Formula	Symmetry	System	Functional	Remark	Result	experiment
ordered Hf0.5Ti0.5S2	No. 187	superlattice with 1/1 periodicity	RPA@r2SCAN	-	E_f -1.45 eV per atom	-
Ga3IrRh2	No. 123	-	r2SCAN-L	-	near-Fermi-level density of states (DOS, window half-width ≈ 0.4 eV) 0.423 states/eV per atom	-
CaLaSeTe	No. 99	superlattice with 4/4 periodicity	PBEsol	-	calculated band gap Eg 0.00 eV	-
BaSrPb2Br2	R3m	1 + 1 superlattice	PBEsol	-	crystal density 6.344 g/cm^3; mean nearest-neighbour distance 3.117 Å; unit-cell edge length a 4.916 Å; c lattice constant 29.98 Å; average distance from Ba to its 7 nearest neighbors 3.376 Å; average distance from Sr to its 7 nearest neighbors 3.260 Å	-
Co2Ta	No. 227	-	PET-OMat-S (machine-learned potential)	-	average volume per atom 12.6 Å³/atom	volume 12.59 Å³/atom (diffraction)
BiBr2SbSr4	No. 10	superlattice with 1/1 periodicity	r²SCAN	-	E_f -1.70 eV per atom	-
Al2PBi	R-3m	-	r²SCAN	-	crystal density 5.890 g/cm^3; mean nearest-neighbour distance 2.657 Å; unit-cell edge length a 3.734 Å; c lattice constant 20.58 Å; average distance from Bi to its 6 nearest neighbors 2.997 Å	-
ScRh2NiC	P4/mmm	-	AM05	doubtful: it includes the strain energy of another functional's geometry	E_f -0.42 eV per atom	-
AsCuIn2S2	No. 119	-	LDA	-	average volume per atom 22.8 Å³/atom	-
ordered AgAl0.5Ga0.5O2	No. 164	superlattice with 1/1 periodicity	MACE-MPA-0 (machine-learned potential)	-	G_VRH 61.74 GPa; Hill Young's modulus EH 162.6 GPa; ω_max(Γ) of the simulation cell 656.5 1/cm; νH 0.317; polycrystalline longitudinal sound velocity 5.948 km/s; polycrystalline shear wave velocity 3.081 km/s	-
FeNi2W	No. 123	-	LDA	doubtful: it includes the strain energy of another functional's geometry	E_f -0.11 eV per atom	-
KRbGd2Se2S2	Pm	2 + 2 superlattice	PBEsol	-	average distance from Rb to its 6 nearest neighbors 3.319 Å; average distance from K to its 6 nearest neighbors 3.272 Å	-
CeClSe	No. 129	-	PBEsol+SOC	doubtful: differences from other cells or methods may come from unequal k-meshes, smearings or other settings	magnetization M 0.29 Bohr magnetons per atom	-
PtTi3	No. 221	-	PBEsol+DMFT	-	max. long-lived d moment (PM state) 0.257 Bohr magnetons; max. instantaneous d moment 1.654 Bohr magnetons; QP mass enhancement 1.243	-
CaPd2SiSn	No. 107	-	rMS-RPBEl	doubtful: it includes the strain energy of another functional's geometry	E_f -0.71 eV per atom	-
CuInSSe	No. 25	superlattice with 3/3 periodicity	r²SCAN	-	G_VRH 25.07 GPa; Hill Young's modulus EH 66.88 GPa; νH 0.334; polycrystalline longitudinal sound velocity 4.372 km/s; polycrystalline shear wave velocity 2.183 km/s; θD from the mean sound velocity 257.0 K	-
FeLaO3	No. 221	-	LDA	-	near-Fermi-level density of states (DOS, window half-width ≈ 0.4 eV) 0.514 states/eV per atom; DOS spin polarization near EF -66.78 %; largest local magnetic moment (spin contribution) 2.102 Bohr magnetons	FeLaO3 (Pnma): ordered moment 4.6 μB (for Fe)
Ag2AuPt	No. 166	superlattice with 2/2 periodicity	PBEsol	-	near-Fermi-level density of states (DOS, window half-width ≈ 0.4 eV) 0.342 states/eV per atom	-
AlIrTa3Zr3	No. 146	superlattice with 1/1 periodicity	PBEsol	-	average volume per atom 18.1 Å³/atom	-
CdI2-type O2Pt	-	-	HSE06	-	calculated band gap Eg 2.94 eV	O2Pt (P-3m1): band gap 1.3 eV (film, optical)
AlNbTa	No. 194	-	PBEsol	-	average volume per atom 16.8 Å³/atom	-
ZnHgAs2P2	C2	1 + 1 superlattice	r²SCAN	-	average distance from Zn to its 4 nearest neighbors 2.498 Å; average distance from Hg to its 4 nearest neighbors 2.707 Å	-
CaCoGeRuSi	No. 99	superlattice with 1/1 periodicity	LDA	-	near-Fermi-level density of states (DOS, window half-width ≈ 0.4 eV) 0.688 states/eV per atom	-
La4Se3S3	P-1	2 + 2 superlattice	HSE06	-	optical transition energy (median) 5.588 eV	-